First-principles data

We ran PBE+U on Hf2O8TiV (Cm, #8) (remark: doubtful) and found that its electron band mass is 3.76 mₑ.

We ran PBEsol on ordered Cd0.75Mg0.25Se0.75Te0.25 (P3m1, #156) and found that its ΔH_f is -0.6 eV/atom.

When tungstenite (S2W) (P63/mmc, #194) (uniaxial strain ε = -0.75% along [11-20]) is calculated with r2SCAN+D3(BJ) (remark: without LO-TO splitting), the highest optical phonon frequency at Γ is 446 cm^-1. As measured, unstrained S2W (P63/mmc) has a highest zone-centre phonon of 438.3 cm⁻¹ (powder, 300 K, infrared reflectance).

We ran PET-OMAD-S (machine-learned potential) on BiF3 (Pm-3m, #221) and found that its incompressibility is 65 GPa.

When BaCeNaO6P (F-43m, #216) is calculated with MACE-MPA-0 (machine-learned potential), the G_Hill is 44.52 GPa, the Young's modulus E in the Hill approximation is 120.2 GPa, the elastic constant C11 is 236.8 GPa, the elastic constant C12 is 82.72 GPa, the elastic constant C44 is 30.33 GPa and the Poisson's ratio ν_H in the Hill approximation is 0.350.

We ran PBE on MoN3P (Amm2, #38) (remark: doubtful) and found that its mean density of states in a window of roughly ±0.2 eV centred on E_F is 0.177 states/eV per atom.

We ran PBE on hcp Cu (P63/mmc) (+1.6% biaxial strain in the (0001) plane, other dimensions held) and found that its mean density of states in a window of roughly ±0.2 eV centred on E_F is 0.340 states/eV per atom, its average band velocity magnitude at E_F is 9.744 10⁵ m/s, its energy difference ΔE with respect to the unstrained lattice is 6.079 meV/atom and its mean in-plane stress σ_∥ (positive = tensile) is 4.874 GPa.

When CdPbS2 (R-3m, #166) (same cell size and shape as PbCdSe2) is calculated with PBEsol, the lowest zone-centre optic mode frequency (negative when imaginary) is -50.63 cm^-1.

We ran LDA on TaSe2 (Pa-3) and found that its mean density of states in a window of roughly ±0.4 eV centred on E_F is 0.962 states/eV per atom.

When ordered GaTe0.25Se0.5S0.25 (R3m, #160) ((0001) in-plane biaxial strain of +2.4%, no out-of-plane cell relaxation) is calculated with PBE+D3, the theoretical smallest direct gap is 0.373 eV.

We ran WC on BInP2 (P-4m2, #115) ((001) in-plane biaxial strain of +4.5%, no out-of-plane cell relaxation) and found that its mean density of states in a window of roughly ±0.2 eV centred on E_F is 0.051 states/eV per atom.

We ran PBE on ordered In0.875Al0.125N (Pm, #6) (+0.5% equibiaxial strain in (001)) and found that its volume per atom is 15 Å3/atom.

When ordered Sn0.4Ge0.6S0.4Te0.6 (Cm, #8) is calculated with LDA, the theoretical electronic band gap is 0.3 eV.

When INbP (P-6m2, #187) is calculated with rev-vdW-DF2, the ρ_calc is 5.517 g/cm3, the mean nearest-neighbour distance is 2.649 Å, the unit-cell edge length a is 3.715 Å, the unit-cell edge length c is 12.63 Å and the mean distance between the niobium site and the 6 closest atoms is 2.670 Å.

We ran SevenNet-0 (machine-learned potential) on Ti2N2O (Cmc21) and found that its G_Hill is 24.06 GPa, its Young's modulus E in the Hill approximation is 60.86 GPa, its Poisson's ratio ν_H in the Hill approximation is 0.265, its polycrystalline longitudinal elastic wave velocity v_l is 5.170 km/s, its polycrystalline shear wave velocity is 2.923 km/s and its θ_D from the mean sound velocity is 380.3 K.

We ran HSEsol on ordered Ta0.5Nb0.5N (Imm2, #44) and found that its theoretical smallest direct gap is 1.163 eV.